B6Ta2W [R-3m, no. 166] (uniaxially strained by -1% along [11-20]) was studied in PET-OMat-S (machine-learned potential), where its volume equals 9.1 Å³ per atom.
Within DFT (PBEsol), Au7Ir [Fm-3m, no. 225] is found to have a volume of 16.6 Å³ per atom.
K2NaTa3O9 [P-3m1] was studied in MACE-MPA-0 (machine-learned potential), where its volume equals 12.9 Å³ per atom.
Within PET-MAD-S 1.6 (machine-learned potential), CdHfMg2 [P4/mmm, no. 123] is found to have a volume of 20.8 Å³ per atom.
Within r2SCAN meta-GGA, MgCd2Zn3S6 [P3m1] (P3m1 order with 21% unlike pairs) is found to have a volume of 21.9 Å³ per atom.
CCl3F3Si [C2/m, no. 12] (pressure: 1 GPa) was studied in rVV10, where its volume equals 18.8 Å³ per atom. When CCl3F3Si (C2/m) at ambient pressure is measured, the volume is 21.24 Å³/atom (diffraction).
Within PET-MAD-S 1.6 (machine-learned potential), Ca4SnTe5 [I4/mmm] (at 4.5 GPa) is found to have a volume of 29.6 Å³ per atom.
Hg4PbS5 [I4/mmm, no. 139] was studied in GAM, where its volume equals 24.6 Å³ per atom.
Within DFT (PBEsol), CdIr2Mo [P4/mmm, no. 123] is found to have a volume of 15.4 Å³ per atom.
Ir7Al [I4/mmm] was studied in HSE06 hybrid DFT, where its volume equals 14.0 Å³ per atom.
Nb2Se3 [P21/m] was studied in GFN1-xTB (tight binding), where its volume equals 18.1 Å³ per atom. Experimentally, Nb2Se3 (P21/m) has a volume of 20.02 Å³/atom (diffraction).
Within rev-vdW-DF2, Hf2S8SnZr [P2/m, no. 10] is found to have a volume of 22.5 Å³ per atom.
Within PET-OMat-S (machine-learned potential), Al3CuIn2Se8 [P-4, no. 81] is found to have a volume of 26.4 Å³ per atom.
Within DFT (PBEsol), AgCo6Cu [Pmm2, no. 25] is found to have a volume of 11.3 Å³ per atom.
Within PET-MAD-S 1.6 (machine-learned potential), Ga3SnSr2Zn4 [P-4m2, no. 115] is found to have a volume of 21.0 Å³ per atom.
Within MACE-MPA-0+D3(BJ) (machine-learned potential), AsCd4ISe2 [C2, no. 5] is found to have a volume of 31.1 Å³ per atom.
Within PET-OMat-S (machine-learned potential), YRhC [P42/mmc] is found to have a volume of 16.6 Å³ per atom.
CsKGe2Sb2 [P3m1] was studied in PET-OMat-S (machine-learned potential), where its volume equals 35.5 Å³ per atom.
Co3Ir [Imm2, no. 44] (under biaxial strain of -0.8% in the (001) plane) was studied in DFT (PBEsol), where its volume equals 11.4 Å³ per atom.
Within PET-OMat-S (machine-learned potential), InPt4Sc5 [P4/mmm, no. 123] is found to have a volume of 19.0 Å³ per atom.
Within PET-OMAD-S (machine-learned potential), GeO5PbTi [C2/c, no. 15] is found to have a volume of 12.9 Å³ per atom.
Within DFT-LDA, InNZr3 [Pm-3m, no. 221] is found to have a volume of 17.5 Å³ per atom.
PdPtSc2 [P4/mmm, no. 123] was studied in PET-OMat-S (machine-learned potential), where its volume equals 18.2 Å³ per atom.
Within DFT (PBEsol), C2Ge3Hf2Si3 [R3m, no. 160] is found to have a volume of 17.3 Å³ per atom.